First-principles data

When MnTa3B4 (manganese tantalum boride) [Pmm2] is calculated with r2SCAN, the E_f is -0.71 eV/atom. When CaPb3Ge2O8 [C2] (+1% uniaxial strain along [010], other dimensions held) is calculated with N12, the computed band gap is 3.08 eV. We ran r2SCAN+D3(BJ) on C4Br2F6Te [C2/c] (at 3 GPa) and found that its me* is 2.74 m0. When In3Al2PSb4 [Cm] is calculated with HSE06, the shortest P–neighbor distance in the first coordination shell is 2.391 Å and the longest P bond length in the first coordination shell is 2.595 Å. We ran r2SCAN+D3(BJ) on CH4N2Se [Pmc2_1] (+3.6% shear strain between [100] and [001]) and found that its me* is 2.12 m0. We ran PET-OMat-S (machine-learned potential) on La4CoPdSn8 intermetallic [Cm] (remark: without LO-TO splitting) and found that its highest-frequency Γ mode without LO–TO splitting is 237 cm-1. We ran HSE06 on SrPbMo2O8 (strontium lead molybdenum oxide) [I-4] (+0.8% uniaxial strain along [001]) and found that its computed band gap is 4.40 eV. We ran HSE06 on Sr4Ti3O10 [I4/mmm] (at 12 GPa) and found that its computed band gap is 3.41 eV. In experiments on Sr4Ti3O10 (I4/mmm), the band gap is 3.39 eV (film, 49.3 nm, in the basal plane, ellipsometry and reflectivity).